DFT results

Q: What does r2SCAN+rVV10, from the Fermi surface give for LiLa3Ti4O12 in Cm?
A: The direction-averaged plasma frequency is 1.98 eV.

Task: estimate the anisotropic Eliashberg theory in PBEsol result for La4P2Br3 in P-3m1.
Answer: anisotropic Eliashberg Tc 0.4 K

Q: What does DFT-HSE06 give for Zn2Sn2Sb3P in C2?
A: The computed band gap Eg is 0.64 eV.

Q: What does DFT-HSE06 give for YMoO3 in Pnma (temperature: 300) (remark: without scattering by spins)?
A: The maximum directional lattice thermal conductivity κ_lat at T = 300 K (BTE with HSE06 force constants) is 3.11 W m⁻¹ K⁻¹, the Tr(κL)/3 of the isotope-pure crystal at 300 K from the phonon Boltzmann equation with HSE06 is 2.48 W m⁻¹ K⁻¹, the aa component of the lattice thermal conductivity tensor at 300 K (phonon Boltzmann equation, DFT-HSE06) is 3.11 W m⁻¹ K⁻¹, the lattice thermal conductivity along the b axis at 300 K from the Boltzmann transport equation with HSE06 is 2.20 W m⁻¹ K⁻¹ and the lattice part of the thermal conductivity parallel to c at 300 K (Boltzmann transport theory, HSE06 hybrid DFT) is 2.08 W m⁻¹ K⁻¹.

Q: What does r2SCAN+rVV10 give for AuAsS in Pca21?
A: The B0 is 47 GPa.

Task: estimate the DFT-r2SCAN result for Mg2NbN3 in C2/c.
Answer: κL along a at 300 K (BTE, r2SCAN) 27.28 W m⁻¹ K⁻¹, κ_lat,b (300 K, BTE, r2SCAN) 13.96 W m⁻¹ K⁻¹, lattice thermal conductivity κL in the c direction at 300 K from the phonon BTE with the r2SCAN functional 27.06 W m⁻¹ K⁻¹, mean free path above which phonons carry half of the heat at 300 K (Boltzmann transport, r²SCAN) 107.3 nm, isotopically pure average lattice thermal conductivity at 300 K (r2SCAN, BTE) 20.22 W m⁻¹ K⁻¹ and fractional four-phonon contribution to the inverse lifetime of heat-carrying phonons at 300 K from Boltzmann transport theory at the r2SCAN level 4.3 %

Q: What does HSEsol, of the electrons alone, at long wavelengths give for schafarzikite-type ZnSb2O4?
A: The index of refraction is 2.091 and the Δn is 0.065.

Task: estimate the Boltzmann equation in r2SCAN+U result for BeRh2O4 in Pnma.
Answer: relative contribution of phonon coherences to the lattice thermal conductivity at 300 K (BTE, r2SCAN+U) 0.36 %, κ_lat anisotropy ratio (max/min) at 300 K from BTE calculations using r2SCAN with a Hubbard U correction 1.20, smallest principal value of the r2SCAN+U lattice thermal conductivity tensor at 300 K 62.3 W m⁻¹ K⁻¹, mean relative phonon linewidth at 300 K (BTE, r2SCAN+U) 0.34 % and r2SCAN+U BTE lattice thermal conductivity κ_lat at 300 K, averaged over x, y and z 67.43 W m⁻¹ K⁻¹

Q: What does DFT-r2SCAN give for AlSnO3 in P-31m?
A: The magnetic moment is 0.00 μB/atom.

Q: What does DFT-r2SCAN give for the Fe8Si(210) surface in I4/mmm?
A: The surface energy γ is 2.39 J m⁻².

Q: What does DFT-r2SCAN give for BaSn2P2 in P42mc?
A: The G is 17 GPa and the elastic modulus is 45 GPa.

Q: What does DFT-HSE06 give for TlFeMo2O8 in P-3m1?
A: The atomic volume is 17.9 Å3/atom.

Task: estimate the DFT-r2SCAN result for orthorhombic ZnSiN2 in Pna21.
Answer: κL along a at 300 K (BTE, r2SCAN) 49.51 W m⁻¹ K⁻¹, κ_lat,b (300 K, BTE, r2SCAN) 52.51 W m⁻¹ K⁻¹, lattice thermal conductivity κL in the c direction at 300 K from the phonon BTE with the r2SCAN functional 61.84 W m⁻¹ K⁻¹, mean free path above which phonons carry half of the heat at 300 K (Boltzmann transport, r²SCAN) 691.2 nm, isotopically pure average lattice thermal conductivity at 300 K (r2SCAN, BTE) 56.49 W m⁻¹ K⁻¹ and fractional four-phonon contribution to the inverse lifetime of heat-carrying phonons at 300 K from Boltzmann transport theory at the r2SCAN level 3.8 %

Task: estimate the r2SCAN+U result for Cu2Cd3(AsO4)4 in P1.
Answer: magnetic moment 0.00 μB/atom

Q: What does DFT-r2SCAN give for La3GaO in Pm-3m?
A: The electrical resistivity due to phonon scattering at 300 K in the direction of highest conductivity (r²SCAN plus any spin-orbit coupling correction) is 29.35 μΩ cm.

Task: estimate the r2SCAN+rVV10 result for Th7Te12 in P-6.
Answer: G 34 GPa and elastic modulus 89 GPa

Task: estimate the DFT-r2SCAN result for the ZrGeTe3(101) surface in Pnma.
Answer: surface energy γ 0.08 J m⁻²

Q: What does r2SCAN+D4 give for P in P-3m1?
A: The magnetic moment is 0.00 μB/atom.

Task: estimate the r2SCAN+rVV10 result for AgGaSnSe4 in I-4.
Answer: atomic volume 26.7 Å3/atom

Q: What does r2SCAN+rVV10 give for Ba3Sn2 in I4/mmm?
A: The B0 is 18 GPa.

Q: What does DFT-r2SCAN give for ZrZnGa2 in P4/mmm?
A: The mass density is 7.44 g/cm3, the formation energy with respect to competing phases is -12 meV/atom, the cohesive energy per atom is 3.74 eV per atom and the density of states at the Fermi level is 0.22 per eV per atom.

Task: estimate the DFT-PBEsol result for the SrAlSi(11-22) surface in P-6m2.
Answer: work function 3.57 eV

Task: estimate the DFT-r2SCAN result for Ta7(P2O7)8 in P-1.
Answer: mass density 4.02 g/cm3, formation energy with respect to competing phases 43 meV/atom and cohesive energy per atom 5.89 eV per atom

Task: estimate the DFT-r2SCAN result for IrAl3 in P63/mmc.
Answer: logarithmic moment ω_log of the Eliashberg spectral function at the r2SCAN level 13.5 meV, r2SCAN London penetration depth λL in the clean limit 73 nm, coherence length ξ of the defect-free superconductor calculated with the r2SCAN functional 229 nm, relative spread of the superconducting gap Δk across the Fermi surface in r2SCAN 125 % and twice the first moment of the Eliashberg function α²F(ω) in r2SCAN 245 meV²

Q: What does PBE0 give for K3HoSi2O7 in P63/mcm?
A: The mass density is 3.73 g/cm3 and the formation energy with respect to competing phases is -60 meV/atom.

Q: What does DFT-r2SCAN give for the TiPdGe(20-21) surface in P-62m (remark: perhaps lowered by a distortion)?
A: The surface energy γ is 1.62 J m⁻².

Q: What does r2SCAN+rVV10 give for the Na3Cd4(114) surface in Immm (remark: perhaps lowered by a distortion)?
A: The surface energy γ is 0.42 J m⁻².

Measurements on ZnS (F-43m) find a highest zone-centre phonon of 277 cm⁻¹ (Raman scattering at room temperature).
Q: What does HSEsol give for wurtzite ZnS (remark: without LO-TO splitting)?
A: The highest phonon wavenumber at q = 0 (without LO–TO splitting) is 345 1/cm.

Q: What does DFT-r2SCAN give for Nd2Mn3Sb4S12 in P-1?
A: The mass density is 4.68 g/cm3 and the formation energy with respect to competing phases is 10 meV/atom.

Task: estimate the HSE06+D3 result for FeHfCl6 in P-31c.
Answer: magnetic moment 0.00 μB/atom

Task: estimate the DFT-r2SCAN result for Cd4ZnTe5 in I-4 (temperature: 300).
Answer: lattice thermal conductivity κL in the c direction at 300 K from the phonon BTE with the r2SCAN functional 4.22 W m⁻¹ K⁻¹

Task: estimate the DFT-r2SCAN result for Ga4Al2O9 in P-3c1.
Answer: B0 242 GPa